| Formula | Symmetry | Case | Method | Result | lab value |
|---|---|---|---|---|---|
| O6SnTiZn2 | No. 146 | - | r²SCAN0 | computed direct gap Eg,dir 5.721 eV | - |
| O9Sn2Sr3Zr | No. 65 | +2% (010) biaxial strain | PET-OMAD-S (machine-learned potential) | strain-induced change in total energy 9.609 meV/atom; mean in-plane normal stress in the tension-positive convention 5.447 GPa | - |
| Bi4SnTe7 | No. 164 | under biaxial strain of +1.5% in the (0001) plane, other dimensions fixed | rev-vdW-DF2 | mean NN distance 3.146 angstrom; shortest center-to-vertex distance in the Bi coordination polyhedron 3.105 angstrom; first-shell Bi bond distance (max.) 3.306 angstrom | - |
| cubic Rb2Se | - | 1 GPa | WC | computed Eg 1.91 eV | - |
| β-brass (CuZn) | - | - | DFT (PBE) | volume 12.9 Å³/atom | volume = 12.77 Å³/atom (diffraction) |
| Ge2STe | P4/mmm | at 6 GPa | DFT (PBE) | volume strain εV -8.780 % | - |
| GeSi3 | No. 160 | -2.4% (0001) biaxial strain | DFT (PBEsol) | strain perpendicular to the (0001) plane 1.130 % | - |
| BaBi2Pb | No. 123 | - | DFT (PBEsol) | incompressibility 43 GPa | - |